1. Ba1 Mn1 P2 Rh1 in I-4m2: LDA density of states within about 0.2 eV of the Fermi level 0.495 states/eV per atom
2. 2H-tungsten(IV) sulfide in P6$_3$/mmc, under +1.12% shear between [11$\bar{2}$0] and [0001]: GFN1-xTB (tight binding) (remark: doubtful: it relaxed to a cell whose proportions differ from the given one's by over 8%; without LO-TO splitting) highest zone-center phonon 450 cm⁻¹; vs lab value: WS2 (P63/mmc): highest zone-centre phonon 438 cm⁻¹ (at 300 K, by infrared reflectance, on a pressed pellet)
3. Sn2Zn2S3Se in P3m1: LDA (remark: without LO-TO splitting) highest zone-center phonon 340 cm⁻¹
4. Ca2PdCuP2 in P-6m2: MACE-MPA-0 (machine-learned potential) formation energy -0.9 eV per atom
5. CdMgGe$_2$P$_3$As in P1: WC hole mass (harmonic mean over directions) 0.200 m_e, energy of mixing from Cd2Ge2P3As and Mg2Ge2P3As in the C2 structure -1.562 meV/atom
6. Ga$_2$Se$_2$Te in Immm: vdW-DF3-opt2 (remark: doubtful) density of states within about 0.2 eV of the Fermi level 0.442 states/eV per atom
7. Zr-Ti-Al-In compound ZrTi$_2$AlIn$_2$ in I4/mmm: r2SCAN+SOC volume 19 Å³ per atom
8. GaAs (gallium monoarsenide) in C2/m: PET-OMAD-S (machine-learned potential) highest zone-centre vibration of the computed cell 262.4 cm⁻¹
9. Mg$_6$SiO$_8$ in Fm$\bar{3}$m: PBEsol volume 10 Å³ per atom
10. ScCoIr$_2$B$_2$ (scandium cobalt iridium boride) in Cccm: HSE03 density of states within about 0.4 eV of the Fermi level 0.275 states/eV per atom
11. Al$_2$ZnNiIr$_2$Ta$_3$ in Amm2: r2SCAN+SOC volume 15 Å³ per atom
12. PdTl$_2$F$_6$ (palladium thallium fluoride) in Fm$\bar{3}$m, -1.5% [110] uniaxial strain: PBEsol volume 17 Å³ per atom